[DFT (r2SCAN)] rhombohedral Hf6 O1 (0001) (R3̄): work function φ = 4.19 eV
[DFT (r2SCAN)] Ba3Ga2Ge4 (I41/amd): atomic volume = 28.1 Å³/atom
[Boltzmann equation in r2SCAN+rVV10] cubic Co1 Te8 Zn7 (F4̄3m), temperature: 300, grain: 50: average relative linewidth ⟨Γ/ω⟩ at 300 K from the r2SCAN phonon Boltzmann equation = 0.95 %
[r2SCAN's bands fitted to HSE06's (with spin-orbit coupling)] CdAsP (P41212), temperature: 600, bands: hse06, carriers: electrons, doping: 19: input bandgap (HSE06+SOC) = 1.96 eV
[hybrid DFT (HSE06)] monoclinic Cl4 Se3 Zn5 (C2/m): calculated direct band gap = 3.31 eV, crystallographic density Dx = 3.70 g/cm3, energy above the convex hull of competing phases = 18 meV/atom
[DFT (r2SCAN)] Rb2Pt3S4 (Fmmm), (001) surface: ionisation energy = 3.57 eV
[DFT (r2SCAN)] tetragonal Al1 Ni1 Sc2 (P4/mmm): magnetic moment per atom = 0.00 μB per atom
[DFT-PBEsol] cubic Au4 Li1 Sc3 (Im3̄m): magnetic moment per atom = 0.00 μB per atom
[DFT (r2SCAN)] orthorhombic Ga3 Ge1 P5 Zn1 (C222₁): shear modulus = 57 GPa, Young modulus = 140 GPa
[r2SCAN+rVV10] cubic C3 N3 Rb1 Ru1 (Fm3̄m): calculated Eg = 3.13 eV
[DFT (r2SCAN)] ScMo2B4P (P-6m2): crystallographic density Dx = 6.17 g/cm3, cohesive energy Ec = 6.11 eV atom⁻¹, density of states at the Fermi level = 0.304 per eV per atom
[r2SCAN+U+rVV10] cubic manganese(II) chloride (MnCl₂) (Fd3̄m), (100) surface plane: ionisation energy = 6.53 eV
[derived from harmonic phonons (r2SCAN+U, with PBEsol+U's Born charges)] monoclinic Cr1 F6 Li3 (P2₁/c): harmonic CV per unit volume at 298 K from r2SCAN with a Hubbard U correction = 3.49 MJ/(m³·K)
[r2SCAN+DMFT at 600 K, paramagnetic] rhombohedral Ni1 O3 Pt1 (R3c), double counting: following, kelvin: 600: calculated paramagnetic-phase band gap from dynamical mean-field theory = 1.7 eV, largest screened local moment along one axis from paramagnetic DMFT = 1.86 Bohr magnetons, highest DMFT-calculated instantaneous local moment along the quantization axis = 1.90 Bohr magnetons
[DD-r2SCANH with spin-orbit coupling] monoclinic As1 B1 Se3 (C2/m): calculated Eg = 1.01 eV
[Meep, on r2SCAN+D4 with the gap of HSE06] trigonal Ag2 Li4 Te3 (P3̄m1): 248 nm extinction ratio as a wire-grid polarizer = 43.5 dB, WGP transmission T (λ = 248 nm) = 34 %
[DFT (r2SCAN)] α-La₂W₂O₉: shear modulus = 43 GPa, Young modulus = 112 GPa
[the Bethe-Salpeter equation for an X-ray absorption spectrum (on r2SCAN's bands)] triclinic Cs1 F8 O1 P1 (P1̄), element: O: O K-edge XANES first-peak cross section (BSE) = 10.3 Mb
[Boltzmann equation in PET-MAD, on a structure that the potential relaxed and DFT didn't] rhombohedral As1 Ge2 In1 (R3m), temperature: 300: direction-averaged lattice thermal conductivity at 300 K from the phonon BTE with a machine-learning interatomic potential = 19.92 W/m·K, highest principal lattice thermal conductivity at 300 K from the Peierls–Boltzmann equation with a machine-learned force field = 20.26 W/m·K, lattice thermal conductivity along the least conductive direction at 300 K (BTE, machine-learned potential) = 19.23 W/m·K, highest-to-lowest directional ratio of lattice thermal conductivity κl at 300 K obtained by solving the BTE with a machine learning potential (MLP) = 1.05, average isotopically pure lattice thermal conductivity at 300 K (BTE, machine-learning potential) = 20.46 W/m·K, mean ratio of phonon linewidth to phonon frequency at 300 K from the Boltzmann equation with MLIP force constants = 0.80 %
[HSE06, on the structure from r2SCAN+rVV10] VW2Se2S2 (P-1): electronic dielectric constant = 13.75
[phonons at Γ and the response to a field (r2SCAN)] cubic In1 Li1 Pd1 Zr1 (F4̄3m), temperature: 600, bands: hse06, carriers: holes, doping: 19: static permittivity entered in the AMSET transport calculation = 27.8, effective polar optical phonon energy ħω_po = 26 meV
[DFT (r2SCAN)] BaMnO4 (Pnma): atomic volume = 15.2 Å³/atom [expt.: volume = 15.10 Å³/atom (diffraction)]
[vdW-DF-cx] rhombohedral Bi2 Mg1 Te4 (R3̄m): calculated Eg = 0.65 eV
[DFT (r2SCAN)] tetragonal Al1 Mo2 Tc3 W1 (P4/mmm): bulk modulus = 267 GPa